DFT results

TiXe15N16H16O48F32 (Cm)
functional: r2SCAN+D4
remark: the magnetic order is undecided
net magnetization: 0.01 μ_B/atom

Cs3BP2 (No. 15)
functional: DFT-r2SCAN
net magnetization: 0.00 μ_B/atom

Ca5P8 (No. 12)
functional: DFT-r2SCAN
net magnetization: 0.00 μ_B/atom

ordered AlSb0.5As0.5 (No. 122)
functional: HSE06+D3
net magnetization: 0.00 μ_B/atom

Sm2GaTe (No. 166)
functional: DFT-r2SCAN
remark: 4f moments left out
net magnetization: 0.00 μ_B/atom

MnGe53 (No. 216)
functional: DFT-r2SCAN
net magnetization: 0.06 μ_B/atom

Zn32O15Se16S (No. 82)
functional: r2SCANh
net magnetization: 0.00 μ_B/atom

ordered Hf0.0625Zr1.9375Ga (No. 42)
functional: DFT-r2SCAN
net magnetization: 0.00 μ_B/atom

Cd2ZnO3 (No. 164)
functional: HSE06+D3
net magnetization: 0.00 μ_B/atom

MnCo3B4 (No. 11)
functional: DFT-r2SCAN
net magnetization: 0.00 μ_B/atom
measured: Co0.75Mn0.25B (alloy, Pnma): saturation moment per atom = 0.2646 μB (VSM)

NbGe (Immm)
functional: DFT-r2SCAN
net magnetization: 0.00 μ_B/atom

beta-MgPd3 (Pm-3m)
functional: DFT-r2SCAN
net magnetization: 0.00 μ_B/atom

CdBeS2 (Pna21)
functional: HSE06+D3
net magnetization: 0.00 μ_B/atom

Fe2Co5 (C2/m)
functional: DFT-r2SCAN
net magnetization: 2.18 μ_B/atom

scheelite-type NaGdW2O8 (No. 82)
functional: r2SCAN+U+rVV10
remark: the magnetic order is undecided
net magnetization: 0.58 μ_B/atom

Li5SbO5 (No. 12)
functional: DFT-HSE06
net magnetization: 0.00 μ_B/atom